| Crystal | Symmetry | Case | Method | Remark | Result | measured |
|---|---|---|---|---|---|---|
| ScCoO3 | P63/mmc | at 3 GPa | r2SCAN meta-GGA | doubtful: it includes the strain energy of another functional's geometry | enthalpy relative to the P4mm phase -304.8 meV/atom | - |
| YBiV2O8 | I-4m2 | +3% isotropic strain within the (110) plane | DFT (PBEsol) | - | perpendicular strain ε⊥ along the (110) normal -4.244 % | - |
| HfTiO4 | I-4m2 | -2.4% isotropic strain within the (001) plane | GW (G₀W₀@PBE) | - | computed electronic band gap 4.28 eV | HfTiO4 (orthorhombic, Pbcn): optical gap = 3.42 eV (film, as deposited, indirect allowed transition, XPS Hf:Ti 0.48:0.52, optical absorption) |
| Na3Cu5O4 | Cm | -0.8% isotropic strain within the (001) plane | HSEsol | - | computed direct gap Eg,dir 2.222 eV | - |
| AgPd3Zn4 | R-3m | at 6 GPa | DFT (PBEsol) | - | volume 13.8 Å³/atom | - |
| CsGdHgSe3 | Cmcm | - | PBE+U | - | volume 33.4 Å³/atom | volume = 31.44 Å³/atom (153 K, diffraction) |
| NbGa3 | I4/mmm | - | DFT (PBEsol) | - | volume 15.4 Å³/atom | volume = 15.65 Å³/atom (293 K, diffraction) |
| ReO3-type WO3 | - | +0.5% isotropic strain within the (001) plane | GW (G₀W₀@PBE) | - | computed direct gap Eg,dir 2.172 eV | unstrained WO3 (P21/c): smallest direct gap = 3.5 eV (direct optical gap, photoelectrochemical) |
| wurtzite BeO | - | uniaxially strained by +1.5% along [0001] | HSE06@PBE | - | computed electronic band gap 9.37 eV | unstrained BeO (P63mc): band gap = 10.6 eV |
| GeBi2Te4 | - | two-dimensional structure, biaxial in-plane strain ε = +1% | optB88-vdW | doubtful | ionization energy 4.92 eV | - |
| CaYSbS | P4/mmm | - | DFT (PBEsol) | - | electronic DOS in a window of about ±0.2 eV centered on the Fermi energy 0.052 states/eV per atom; isotropic shear modulus μ (Hill approximation) 38.85 GPa; Hill-averaged Young's modulus 96.15 GPa; elastic constant C11 106.0 GPa; elastic constant C12 59.06 GPa; elastic constant C13 19.59 GPa | - |
| AlMoCo6 | P4/mmm | - | DFT-LDA | - | volume 10.6 Å³/atom | - |
| rock-salt GeSe | Fm-3m | - | PET-MAD-S 1.6 (machine-learned potential) | - | isotropic shear modulus μ (Hill approximation) 37.16 GPa; Hill-averaged Young's modulus 91.88 GPa; elastic constant C11 154.5 GPa; elastic constant C12 9.89 GPa; elastic constant C44 22.98 GPa; Hill-averaged Poisson ratio 0.236 | - |
| Sn4S5Se2Te | Cm | +0.75% biaxial strain in the (001) plane | r2SCAN meta-GGA | - | computed electronic band gap 0.38 eV | - |
| LiNO2 | Imm2 | - | PBEsol+D3(BJ) | - | computed direct gap Eg,dir 2.202 eV | - |
| Ta6C5 | C2/m | - | PET-OMat-S (machine-learned potential) | - | volume 12.1 Å³/atom | - |
| B20-type MnGe | - | using the RuGe cell parameters | r2SCAN meta-GGA | - | magnetic moment per atom 1.28 μ_B/atom | unstrained MnGe (B20, P213): saturation moment per atom = 0.95 μB (in a saturating field, 5 K, approximate; field-induced technical saturation above about 13 T, helimagnet, magnetization curves) |
| Hf2Zr3S10 | - | two-dimensional structure, biaxial in-plane strain ε = -1.2% | DFT (PBE) | - | mean NN distance 2.553 Å; separation of the outermost nuclei along the surface normal 2.958 Å; shortest bond length from Zr to its first coordination sphere 2.562 Å; longest Zr–X distance (X = first-shell neighbor) 2.567 Å | - |
| PbMg2Se3 | P-3m1 | - | DFT (PBE) | - | direction-averaged hole mass mh (harmonic mean) 0.294 m_e; isotropic shear modulus μ (Hill approximation) 31.91 GPa; Hill-averaged Young's modulus 80.35 GPa; elastic constant C11 91.92 GPa; elastic constant C12 34.18 GPa | - |
| LiCrRu2 | Fm-3m | +1% isotropic strain within the (001) plane | DFT (PBE) | - | minimum optical phonon frequency ω_min at the Γ point (imaginary modes negative) 94.28 cm^-1 | - |
| PtCu | Cmmm | using the NiCu cell parameters | DFT (PBE) | - | mean NN distance 2.458 Å; ⟨d⟩ from the Pt site to its 14 NNs 2.622 Å | - |
| C3Si7 | R3m | - | DFT (PBEsol) | - | formation enthalpy 0.19 eV per atom | - |
| In2GaN3 | I4/mmm | - | PBEsol0 | - | computed direct gap Eg,dir 2.671 eV | - |
| half-Heusler LiZnAs | F-43m | - | DFT (PBEsol) | - | computed direct gap Eg,dir 0.675 eV | band gap = 1.51 eV (300 K, optical absorption edge) |
| MoO2Br2 | - | two-dimensional structure | optB88-vdW | - | computed electronic band gap 0.80 eV | - |
| PdCo2Si6 | P-3m1 | - | DFT (PBEsol) | doubtful: it includes the strain energy of another functional's geometry | formation enthalpy -0.47 eV per atom | - |
| orthorhombic perovskite LaScO3 | - | -2.4% isotropic strain within the (001) plane | DFT (PBE) | - | volume 13.2 Å³/atom | unstrained LaScO3 (Pnma): volume = 13.31 Å³/atom (diffraction) |
| PtCo5Al2 | R-3m | - | EAM (force field) | - | bulk modulus B 186 GPa | - |
| Ti3AlN4 | R-3m | - | MACE-MPA-0 (machine-learned potential) | - | isotropic shear modulus μ (Hill approximation) 147.9 GPa; Hill-averaged Young's modulus 367.4 GPa; elastic constant C11 406.1 GPa; elastic constant C12 131.9 GPa; elastic constant C13 143.0 GPa; elastic constant C33 495.9 GPa | - |
| GaAlAs2 | P3m1 | - | DFT-LDA | - | density 4.620 g/cm³; mean NN distance 2.429 Å; unit cell dimension a 3.960 Å; c-axis length 6.524 Å; shortest Ga nearest-neighbor distance 2.431 Å | - |
| ZnO | - | uniaxially strained by -2% along [1-100] | r2SCAN+D3(BJ)-ATM | - | electron effective mass m* 0.19 m_e | unstrained ZnO (P63mc): electron mass = 0.24 m_e (298 K) |
| TiNbSi2 | P4/mmm | - | PET-MAD-S 1.6 (machine-learned potential) | - | minimum optical phonon frequency ω_min at the Γ point (imaginary modes negative) -71.13 cm^-1 | - |